Computed values

* trigonal S1 Se5 Ti2 Zr1 (P3m1), on the lattice of ZrSn2SSe5: DFT-LDA (remark: doubtful: the gap is so narrow that the bands may be crossed or inverted) theoretical band gap 0.05 eV
* monoclinic Al2 S1 Se2 (Cc), +1% biaxial strain in the (010) plane: HSE theoretical band gap 3.49 eV
* wurtzite ZnO (P63mc), +4.5% shear strain between [0001] and [11-20]: GLLB-SC theoretical band gap 2.28 eV; vs lab value: unstrained ZnO (wurtzite, P63mc): band gap = 3.2 eV
* tetragonal Ge1 Ni1 Pd1 (P4/nmm), +0.5% uniaxial strain along [001]: HSE theoretical band gap 0.00 eV
* trigonal Al1 Ga2 P1 Sb2 (P3m1), -2% biaxial strain in the (10-10) plane: HISS (remark: doubtful) theoretical band gap 0.33 eV
* tetragonal Al4 As3 Ga1 P2 (I-4m2), +1.5% uniaxial strain along [110], other dimensions held: DFT-LDA theoretical band gap 1.42 eV
* orthorhombic Ag1 Au1 Sn8 (C222), +1% biaxial strain in the (100) plane: r²SCAN theoretical band gap 0.00 eV
* monoclinic Ca1 Mn2 P2 (P21/m): r²SCAN theoretical band gap 0.00 eV
* RuB2-type OsB2, +1% biaxial strain in the (001) plane: HSE theoretical band gap 0.00 eV; vs lab value: unstrained OsB2 (Pmmn): band gap = 0 eV (a metal, no gap)
* cubic Al1 F6 Li1 Rb2 (Fm-3m): GW (G0W0 from HSE06) theoretical band gap 12.26 eV
* tetragonal Ba4 Ge3 Hf1 O12 (P4/mmm): HSE theoretical band gap 3.28 eV
* rhombohedral As2 O2 Pt1 (R-3m), at 3 GPa: HSE theoretical band gap 0.00 eV